Calculated properties

MACE-MPA-0 (machine-learned potential) predicts that rocksalt SbSc (Fm-3m) (+1% (110) biaxial strain) has a volume of 26 Å³ per atom. When unstrained SbSc (Fm-3m) is measured, the volume is 24.87 Å³/atom (diffraction). DFT-PBEsol gives B2 CaCd (Pm-3m) a density of states within about 0.2 eV of the Fermi level of 0.640 states/eV per atom, a mean Fermi velocity of 7.046 10⁵ m/s, a shear modulus (Hill average) of 20.70 GPa, a Young's modulus (Hill average) of 52.09 GPa, an elastic constant C11 of 49.73 GPa and an elastic constant C12 of 28.95 GPa.